Computed values

r2SCAN+U gives MnK2P2O7 (P1, #1) a formation energy of -2.5 eV/atom.

r²SCAN predicts that antiperovskite Pt3SrP has a net magnetic moment of 0.0 μB/atom.

r²SCAN gives YCuZnAs2 (P3m1) a formation energy of -0.8 eV/atom.

r²SCAN gives intermetallic MgAgIn (F-43m, #216) a net magnetic moment of 0.0 μB/atom.

GGA-PBE gives double perovskite YSr2SbO6 a formation energy of -2.7 eV/atom.

r2SCAN+rVV10 gives the lithium manganese oxide Li2MnO2 (Immm, #71) a volume of 10 Å³/atom. Experimentally, Li2MnO2 (P-3m1) has a volume of 9.38 Å³/atom (diffraction).

GGA-PBE predicts that ordered LiLaSb1.5As0.5 (I4mm, #107) has a density of 5.95 g/cm³, an energy above competing phases of 18 meV/atom, a cohesive energy of 3.78 eV/atom and a states at Fermi level of 0.18 per eV per atom.

r²SCAN gives ordered PtHg0.5Zn0.5 (P4/mmm, #123) a density of 17.17 g/cm³, an energy above competing phases of 49 meV/atom, a cohesive energy of 3.66 eV/atom and a states at Fermi level of 0.23 per eV per atom.

r²SCAN gives CsCdI3 (Pm-3m) a density of 4.86 g/cm³, an energy above competing phases of 49 meV/atom and a cohesive energy of 2.23 eV/atom.

r²SCAN predicts that intermetallic CaHg2 (Fd-3m, #227) (without spin polarization) has a formation energy of -0.4 eV/atom. In the lab, CaHg2 (phase not stated) shows a formation enthalpy of -169 kJ/mol, or -0.584 eV/atom (298 K, Knudsen effusion mass spectrometry).

r²SCAN gives intermetallic NbOs2Ir (Cmcm, #63) a net magnetic moment of 0.0 μB/atom.

GGA-PBE predicts that lucabindiite (KAs4O6Cl) has a density of 3.44 g/cm³, an energy above competing phases of -3 meV/atom and a cohesive energy of 4.08 eV/atom.